First-principles data

formula; symmetry; case; method; remark; result; experimental value
Cu10Sn3; P63/m; Ag substituting for Cu (site 2 of 4), 1 in 20; SevenNet-l3i5 (machine-learned potential); -; substitution energy 0.28 eV; -
Cu3AgAl3; P1; -; DFT-r2SCAN; -; "isotropic aggregate VS 2.626 km s⁻¹; Debye temperature derived from elastic moduli 366.5 K"; -
CaRuRhAs2; I-4m2; (100) surface, 4.1 Å film; DFT-r2SCAN; doubtful; electronic density of states near the Fermi level (within about 0.2 eV) 0.611 states/eV per atom; -
W2S3Te; P2/m; -; r2SCAN+D3(BJ); -; "density ρ 8.276 g/cm^3; average nearest-neighbour interatomic distance 2.453 Å; a 5.602 Å; unit-cell parameter b 3.258 Å; lattice parameter c 13.02 Å; lattice angle β of the conventional cell 92.43 deg"; -
ScPdAuAg; No. 119; -; PET-MAD-S 1.6 (machine-learned potential); doubtful: it relaxed to a cell whose proportions differ from the given one's by over 8%; E_f -0.64 eV per atom; -
BaIrPdO6; P312; neutral Ba interstitial, 27-atom cell; AM05; doubtful: the moment doesn't fit the electron count, so bands are partly filled on this k-mesh; "total spin magnetic moment of the cell 5.776 μB; maximum site-projected spin moment 0.911 μB"; -
dinickel silicide(010) surface; No. 59; 9.4 Å film; r2SCAN+rVV10; -; work function Φ 5.07 eV; Ni2Si (Pnma): work function 4.94 eV
ε-Fe₅Al₈; -; Mo on the Al site (12-fold site), 1 in 16; DFT (LDA); doubtful: it includes the strain energy of another functional's geometry; substitution energy 1.65 eV; -
K₃TcC₄N₄O₂; No. 2; neutral K vacancy (6-fold site), 28-atom cell, from the pure elements; DFT-PBEsol; doubtful; E_form 5.10 eV; -
MgTe; Fm-3m; -; DFT-PBEsol; -; average volume per atom 25.8 Å³/atom; MgTe (P63mc): volume 33.00 Å³/atom (diffraction)
Pt2CuAl3; P-4m2; Cd substituting for Al (next to 4 Pt), 1 in 12; DFT-r2SCAN; -; substitution energy 1.42 eV; -
CePdSb; P63/mmc; -; DFT-PBEsol; -; average volume per atom 23.3 Å³/atom; -
Pd₉Al₂Bi; No. 123; Sn on the Bi site, 1 in 4; r2SCAN+SOC; doubtful: it includes the strain energy of another functional's geometry; substitution energy -1.34 eV; -
ScNiSn; -; (100) slab, about 10 Å thick, with In for the outermost Sn; DFT-r2SCAN; -; work function Φ 4.15 eV; -
Pt₅S₂Se₆Te₂; No. 8; neutral Te vacancy (site 1 of 2), 30-atom cell, from the pure elements; r2SCAN+D3(BJ); -; E_form 1.88 eV; -
Y3CBi; P4/mbm; -; SG4; doubtful: it includes the strain energy of another functional's geometry; E_f -0.63 eV per atom; -
In6Ga2As5Sb3; Cm; neutral Sb vacancy (site 1 of 3), 32-atom cell; r2SCAN+D4; doubtful: the moment doesn't fit the electron count, so bands are partly filled on this k-mesh; theoretical HOMO-LUMO energy gap ΔEHL 0.000 eV; -
Pb₃TiSn₂O₉; No. 156; neutral Sn vacancy (site 1 of 2), 30-atom cell; DFT-HSE06; doubtful: the moment doesn't fit the electron count, so bands are partly filled on this k-mesh; "theoretical largest gap near EF 1.584 eV; theoretical HOMO-LUMO energy gap ΔEHL 0.000 eV; total spin magnetic moment of the cell 2.5 μB; maximum site-projected spin moment 0.743 μB"; -
MgZn4S4Te; R3m; As substituting for S (site 3 of 4), 1 in 16; DFT-r2SCAN; doubtful; "total spin magnetic moment of the cell 0.344 μB; maximum site-projected spin moment 0.036 μB"; -
MgPtZn; No. 216; -; vdW-DF-cx; doubtful; electronic density of states near the Fermi level (within about 0.4 eV) 0.336 states/eV per atom; -
TaIrCu₂Ni₂; No. 44; -; DFT-HSE06; -; incompressibility 242 GPa; -
ordered In₀.₂₅Al₀.₇₅As(11-20) surface; No. 156; 10.2 Å film; HLE16; -; electron affinity χ 4.47 eV; -
ordered HgS₀.₂₅Se₀.₇₅; No. 25; neutral antisite Se on the S sublattice, 32-atom cell, from the pure elements; DFT-r2SCAN; -; E_form -0.06 eV; -
Fe2PtNi; I4/mmm; (100) surface, 3.6 Å film; EAM (force field); -; surface energy 2.38 J/m²; -
ordered SnS₁.₅Te₀.₅; -; Sb on the S site (site 2 of 3) in a sheet, 1 in 18; DFT-HSE06; doubtful; work function Φ 5.79 eV; -
TiW3; R-3m; -; DFT-r2SCAN; -; E_f -0.05 eV per atom; -
CaCdPH(11-20) surface; No. 186; 4.2 Å film; HISS; -; valence band maximum below the vacuum level 5.28 eV; -
Ti₃Pt₂PdZnIn₂; No. 38; neutral interstitial C atom, 27-atom cell, from the pure elements; PET-OMat-S (machine-learned potential); doubtful: it relaxed to a cell whose proportions differ from the given one's by over 8%; E_form 1.00 eV; -
BaCoTaO5; C2/c; -; DFT-r2SCAN; -; maximum site-projected spin moment 2.883 μB; -
NiCu₃Al₂; No. 156; Zn on the Al site (site 1 of 4), 25% Zn; DFT-r2SCAN; -; "a 2.640 Å; lattice parameter c 24.56 Å; average bond length at the dopant site (12 nearest neighbors) 2.608 Å; change in average atomic volume -0.880 %"; -
ordered CdSe₀.₇₅S₀.₂₅; No. 38; -; DFT-HSE06; -; theoretical Eg 1.72 eV; -
NbPt₃; No. 139; -; DFT-r2SCAN; -; E_f -0.71 eV per atom; -